DFT results

| formula | space group | case | expt. | functional | mean atomic volume [A^3/atom] |
|---|---|---|---|---|---|
| T2-Al2C2Mg | P-3m1 | - | volume 11.49 Å³/atom (298 K, diffraction) | DFT (r2SCAN) | 11.4 |
| NaTl-type lithium aluminide | - | under biaxial strain of +1% in the (001) plane | - | DFT-PBE | 16.2 |
| gallium(III) phosphide | - | under biaxial strain of -1% in the (111) plane | unstrained GaP (F-43m): volume 20.24 Å³/atom (diffraction) | PBE+D3(BJ) | 19.9 |
| mercury beryllium phosphide HgBe2P2 | P-3m1 | - | - | PET-MAD-S 1.6 (machine-learned potential) | 15.6 |
| rock-salt magnesium selenide | - | at a pressure of 1.5 GPa | - | MACE-MPA-0+D3(BJ) (machine-learned potential) | 19.5 |
| niobium vanadium boride NbV2B6 | R-3m | - | - | DFT-PBE | 8.4 |
| tin silicide SnSi5 | I-4m2 | - | - | LAK | 22.8 |
| aluminum indium phosphide Al3InP4 | P-43m | - | - | DFT-PBEsol | 21.6 |
| 2H-silicon carbide | - | under biaxial strain of -1% in the (10-10) plane | unstrained SiC (P63mc): volume 10.34 Å³/atom (diffraction) | PET-OMat-S+D3(BJ) (machine-learned potential) | 10.1 |
| intermetallic TaNbMo2 | Fm-3m | - | - | DFT-PBEsol | 16.3 |
| zinc-blende ZnO | - | under uniaxial strain of -1.2% in the [110] direction | unstrained ZnO (P63mc): volume 11.90 Å³/atom (293 K, diffraction) | PET-MAD-S 1.6 (machine-learned potential) | 11.7 |
| zirconium hafnium niobium nitride ZrHfNb2N4 | P-6m2 | - | - | DFT (r2SCAN) | 11.2 |
| cubic titanium dihydride | - | at a pressure of 1.5 GPa | TiH2 (Fm-3m) at ambient pressure: volume 7.42 Å³/atom (diffraction) | SCAN | 7.0 |
| L12 scandium trialuminide | - | at a pressure of 20 GPa | - | DFT-PBE | 14.7 |
| GeO8Si3 | Immm | - | - | DFT-PBEsol | 8.2 |
| tungsten molybdenum nitride WMoN2 | P3m1 | - | - | r²SCAN+rVV10+SOC | 11.6 |
| tin zinc selenide SnZnSe2 | P-4m2 | - | - | PET-MAD-S 1.6 (machine-learned potential) | 29.3 |
| barium silver arsenide BaAg2As2 | I4/mmm | - | volume 23.02 Å³/atom (295 K, diffraction) | optB86b-vdW | 23.3 |
| gallium(III) arsenide | - | - | volume 22.59 Å³/atom (diffraction) | GFN1-xTB (tight binding) | 24.1 |
| aluminum gallium fluoride AlGaF6 | R-3 | - | - | PBEsol+D3(BJ) | 10.5 |
| cesium mercury bromide CsHgBr3 | Pm-3m | - | volume 38.42 Å³/atom (diffraction) | PW91 | 36.8 |
| C11b PdTi2 | - | under biaxial strain of +1.5% in the (001) plane | unstrained PdTi2 (I4/mmm): volume 16.00 Å³/atom (diffraction) | MACE-MPA-0 (machine-learned potential) | 16.2 |
| intermetallic NiPd | I41/amd | - | - | PET-OMat-S (machine-learned potential) | 13.2 |
| intermetallic TaRhRu2 | P4/mmm | - | - | RPBE | 15.0 |
| antifluorite dicalcium germanide | - | - | Ca2Ge (P63mc): volume 31.39 Å³/atom (diffraction) | DFT-PBE | 31.3 |
| CN2NbTa2 | P-6m2 | - | - | DFT-PBEsol | 10.8 |
| zinc-blende CdTe | F-43m | - | volume 34.01 Å³/atom (diffraction) | revPBE+D3(BJ) | 34.1 |
| hexagonal potassium antimonide | - | - | volume 42.02 Å³/atom (diffraction) | PBE+D3 | 43.5 |
| aluminum | - | - | volume 16.41 Å³/atom (diffraction) | MEAM (force field) | 16.5 |
| layered LiCoO2 | R-3m | -3% biaxial strain in the (10-10) plane | unstrained LiCoO2 (R-3m): volume 8.06 Å³/atom (diffraction) | PBEsol+U | 7.5 |
| antifluorite sodium selenide | Fm-3m | - | volume 26.31 Å³/atom (diffraction) | DFT-PBE | 26.6 |
| magnesia | - | under biaxial strain of +1% in the (110) plane | unstrained MgO (Fm-3m): volume 9.34 Å³/atom (diffraction) | DFT-PBEsol | 9.5 |